Simulation summary

formula; symmetry; case; method; volume [Å³/atom]; lab value
CaSc2Cu9; R-3m; -; DFT-r2SCAN; 14.7; -
orthorhombic gadolinium manganite; -; -; DFT-r2SCAN; 11.6; volume 11.59 Å³/atom (diffraction)
SrBeSbH; P4/nmm; -; r2SCAN+rVV10; 19.5; -
Tm2MgSe4 spinel; -; -; r2SCAN+rVV10; 26.9; -
Zr5CuSb3; P63/mcm; -; DFT-r2SCAN; 20.8; -
BaY7Mo8F48; R-3; -; r2SCAN+U; 17.2; -
Sr7Al12ReO24Se2; R3m; -; DFT-r2SCAN; 17.2; -
Sc3NiSi3; C2/m; -; DFT-PBEsol; 16.3; -
Zn2VO4; Imma; -; DFT-HSE06; 10.6; -
NiGa11Se30; P1; -; r2SCAN+rVV10; 24.9; -
barium orthogermanate; I4/mmm; -; r2SCAN+U; 14.9; -
Ba(BF4)F; Pmn2_1; -; r2SCAN+rVV10; 13.2; -
SrCa(O2)2; C2; -; DFT-r2SCAN; 13.8; -
MnIr5; C2/m; -; DFT-r2SCAN; 14.0; -
Cr5N6; P6_3/mcm; -; DFT-r2SCAN; 8.7; -
Mg6Se5S; C2/m; -; r2SCAN+rVV10; 19.8; -
NZP-type sodium zirconium arsenate; -; -; DFT-r2SCAN; 15.7; volume 15.52 Å³/atom (diffraction)
Rb4OI2; I4/mmm; -; DFT-r2SCAN; 40.4; -
AgAlTeS; Cc; -; r2SCAN+rVV10; 25.2; -
YCoSn; Pnma; -; DFT-r2SCAN; 21.1; -
Li2(BF4)F; I4_1/amd; -; DFT-r2SCAN; 9.9; -
BiSb3Te6; R-3m; -; r2SCAN+D4; 33.7; -
Ba3Al2Sn2; Immm; -; DFT-r2SCAN; 36.1; volume 35.41 Å³/atom (diffraction)
Sb2OSe2; P4/nmm; -; r2SCAN+D4; 22.1; -
BaAuAs; P63/mmc; -; DFT-r2SCAN; 27.6; -
β-PbO2; P42/mnm; no spin; DFT-r2SCAN; 14.1; PbO2 (P42/mnm): volume 13.87 Å³/atom (diffraction)
defect chalcopyrite CdGa2Te4; I-4; -; DFT-r2SCAN; 32.9; volume 31.32 Å³/atom (diffraction)
CaPd2Ag; I4/mmm; -; DFT-PBEsol; 17.3; -
ErFeB; P4/nmm; -; r2SCAN+rVV10; 15.1; -
Th4Si3S; I4/mmm; -; r2SCAN+rVV10; 26.5; -
MoRu4Al3; P4/mmm; -; DFT-r2SCAN; 13.6; -
LiSc3O4; Pm-3m; -; r2SCAN+rVV10; 10.3; -